Within PBE, the CoCu(112̄0) surface [#187] (4.9 Å thick) is found to have a magnetic moment of 0.89 μ_B/atom.
the PbSnSb₂(112̄0) surface [#160] (8.3 Å thick) was studied in PBE (remark: doubtful), where its electronic density of states near the Fermi level (within about 0.2 eV) equals 0.358 states/eV per atom.
InAlN2 [Pm] was studied in PBEsol (remark: doubtful: it includes the strain energy of another functional's geometry), where its enthalpy of formation equals -0.64 eV atom⁻¹.
The (100) surface of BaLiTeF [P4/nmm] (8.9 Å film) was studied in PBE (remark: doubtful: it includes the strain energy of another functional's geometry), where its γ_surf equals 0.54 J/m².
Within r²SCAN+rVV10, a sheet of ZrSnS4 [P2/m] (1 layer) is found to have an ionization potential of 6.91 eV.
Within PBEsol+D3(BJ), Hg_Ga in a sheet of GaAlO₃ (on 1 of 7 sublattice sites) is found to have a net spin magnetisation per cell of 1 μB and a largest on-site spin moment of 0.094 μB.
Within LDA, the (001) surface of CsSbO2 [C2/c] (9.4 Å film) (remark: doubtful: it includes the strain energy of another functional's geometry) is found to have a γ_surf of 0.39 J/m².
InGaSe₂ [#160] was studied in PBE+D3(BJ), where its unit cell dimension a equals 3.888 Å and its c equals 24.47 Å.
Within optB86b-vdW, Bi_Sn (site 1 of 2) in K₂SnGeSb₂ [#156] (on 1 of 8 sublattice sites) (remark: doubtful: it includes the strain energy of another functional's geometry) is found to have an energy of substitution of 0.63 eV.
Within r2SCAN, Pb_Si (site 3 of 3) in Si₆C₅Ge [#157] (on 1 of 18 sublattice sites) is found to have a unit cell dimension a of 5.623 Å, a c of 5.306 Å, a mean distance between the dopant and its 3 nearest neighbours of 2.262 Å and a relative change in volume per atom of 3.001 %.
InGaNAs [R3m] was studied in PBE, where its bulk modulus B_0 equals 67 GPa.
Within HSE06@PBE, neutral Siᵢ in orthorhombic MgSiN₂ [#33] (32 atoms/cell) is found to have a theoretical widest gap in the density of states around E_F of 2.393 eV and a theoretical occupied-unoccupied gap of 2.393 eV. When undoped MgSiN2 (wurtzite-type superstructure, orthorhombic, Pna21) is measured, the band gap is 5.6 eV (powder, X-ray absorption and emission spectroscopy).
Within r²SCAN+D4, a two-dimensional crystal of CaH₄CdO₄ [#10] (number of layers: 3) is found to have an electron affinity χ of 1.55 eV.
Within PBEsol, the (100) surface of Li2CaSiO4 [I-42m] (12.6 Å film) is found to have an ionization potential of 6.91 eV.
Within HSE06@PBE, Na_K in monoclinic K₂SnCl₆ (on 1 of 8 sublattice sites) is found to have a theoretical widest gap in the density of states around E_F of 4.321 eV and a theoretical occupied-unoccupied gap of 4.321 eV.
Zn_Ni in Ni₂B [#140] (on 1 of 16 sublattice sites) was studied in PBEsol, where its unit cell dimension a equals 4.948 Å, its c equals 4.217 Å, its mean distance between the dopant and its 15 nearest neighbours equals 2.478 Å and its relative change in volume per atom equals 1.341 %.
Within PBEsol, neutral v_Se (next to 6 Cd) in Cd₃MgSe₄ [#166] (32-atom supercell, referenced to the pure elements) is found to have an E_form of 1.95 eV.
Within PET-OMAD-S (machine-learned potential), As_Se (site 4 of 4) in TaSSe [#156] (on 1 of 12 sublattice sites) (remark: doubtful: it includes the strain energy of another functional's geometry) is found to have an energy of substitution of 1.59 eV.
A two-dimensional crystal of vulcanite (CuTe) [#59] (1 layer thick) was studied in PBEsol+D3(BJ), where its electron work function equals 4.39 eV.
Within PBE, the (001) surface of CoAs [Pnma] (8.8 Å film) is found to have a mean NN distance of 2.324 Å, a distance between the top and bottom atomic planes of the slab of 7.828 Å and a shortest interatomic distance d_min of 2.300 Å.
Within PBE, the beta-tin-type InSb(100) surface (11.6 Å thick) is found to have an electron work function of 4.34 eV. Experiment gives InSb (F-43m) a work function of 4.77 eV (300 K, photoelectric emission).
Within HSE03, the Pb₂SSe(110) surface [#123] (6.0 Å thick) is found to have a theoretical minimum vertical band gap of 1.793 eV. As measured, bulk PbS0.5Se0.5 (alloy, Fm-3m) has a band gap of 0.33 eV (300 K).
Within LDA, the OsS₂(100) surface [#58] (18.0 Å thick) is found to have an electron work function of 5.15 eV.
The (11-20) surface of NiCu2Al [R-3m] (5.2 Å film) was studied in PBEsol, where its mean NN distance equals 2.407 Å, its distance between the top and bottom atomic planes of the slab equals 4.234 Å and its shortest interatomic distance d_min equals 2.316 Å.
Within PBE, neutral Ga_In in InGaO₃ [#155] (40 atoms/cell) is found to have a mean outward NN displacement Δr around the defect of -0.113 Å and a maximum host-atom displacement of 0.171 Å.
A (110)-cut slab of CaTe (around 9 Å in thickness) was studied in vdW-DF-cx, where its theoretical energy gap equals 1.80 eV.
Neutral v_Bi in alpha-BiFeO₃ (30-atom supercell, referenced to the pure elements) was studied in PBEsol, where its E_form equals 3.41 eV.
Hg_In (site 2 of 3) in Sc₂In₃AlN₆ [#156] (11.1% Hg-doped) was studied in MS2, where its theoretical widest gap in the density of states around E_F equals 1.395 eV and its theoretical occupied-unoccupied gap equals 0.000 eV.
Neutral Sn_Zn in a sheet of Sn₂ZnO₃ (36 atoms/cell) was studied in PBE (remark: doubtful), where its electron affinity χ equals 2.78 eV.
the K₃BrI₂(101̄0) surface [#164] (4.3 Å thick) was studied in PET-OMat-S (machine-learned potential), where its γ_surf equals 0.19 J/m².
Within r2SCAN, neutral v_Ni (site 2 of 2) in CoNi₃Si₈ [#65] (24 atoms/cell) is found to have an electronic density of states near the Fermi level (within about 0.4 eV) of 0.233 states/eV per atom.
Within vdW-DF2, the (10-10) surface of LuS [P63/mmc] (9.4 Å film) (remark: doubtful: it includes the strain energy of another functional's geometry) is found to have a γ_surf of 0.81 J/m².